Computed values

Within HSE06, As incorporated on the Sb sublattice in In$_{4}$P$_{3}$Sb (space group Amm2, No. 38) (site fraction 1/4) (remark: doubtful: it includes the strain energy of another functional's geometry) is found to have a substitution energy of -0.52 eV.
Within PBEsol, CaPdCuGa (space group R3m) is found to have a volume of 19.3 Å³/atom.
Within HSEsol, a (001) film of Ni4Au2Sn7 (about 8 Å thick (on the ordered crystal's own axes), with Pb for the outermost Sn) is found to have a calculated band gap of 0.00 eV.
CeNiAs (space group P-6m2) was studied in TASK, where its largest spin moment on one atom equals 0.861 μB.
Li incorporated on the Hf sublattice in cubic Hf$_{3}$N$_{4}$ (site fraction 1/12) was studied in r2SCAN, where its lattice constant a equals 6.684 Å, its mean distance from the doped site to its 8 nearest neighbours equals 2.384 Å and its change in volume per atom equals -1.022 %.
Zr incorporated on the Mo sublattice (site 1 of 2) in MoN (space group P6$_{3}$/mmc, No. 194) (site fraction 1/36) was studied in MACE-MPA-0 (machine-learned potential), where its substitution energy equals -1.63 eV.
Ag3CuCo2Sn2 (space group R-3m) was studied in HSEsol (remark: doubtful), where its spin polarisation near the Fermi level equals -17.15 % and its largest spin moment on one atom equals 1.956 μB.
Lu substituting for Mo in scheelite-type CaMoO4 (space group I41/a) (12.5% Lu) was studied in HISS (remark: doubtful), where its calculated widest gap near the Fermi level equals 2.437 eV. As measured, undoped CaMoO4 (tetragonal scheelite, I41/a) has a band gap of 4.5 eV (single crystal, optical absorption).
Within HSE06, ScMo$_{2}$Al$_{4}$ (101) (space group I4/mmm, No. 139) (slab thickness = 12.3 Å) is found to have a density of states within about 0.2 eV of the Fermi level of 0.307 states/eV per atom.
Within PBEsol, Ru$_{2}$CuAl$_{6}$ (space group C2/m, No. 12) is found to have a calculated band gap of 0.00 eV.
Re incorporated on the Zn sublattice in hexagonal ZnS (site fraction 1/24) was studied in revM06 (remark: doubtful), where its calculated widest gap near the Fermi level equals 2.719 eV. Measurements on undoped ZnS (2H, P63mc) find a band gap of 3.91 eV (2 K, gap at Gamma).
Sr$_{2}$PdCuAs$_{2}$ (11$\bar{2}$0) (space group P$\bar{6}$m2, No. 187) (slab thickness = 4.2 Å) was studied in HSE06 (remark: doubtful: it includes the strain energy of another functional's geometry), where its surface energy equals 0.89 J/m2.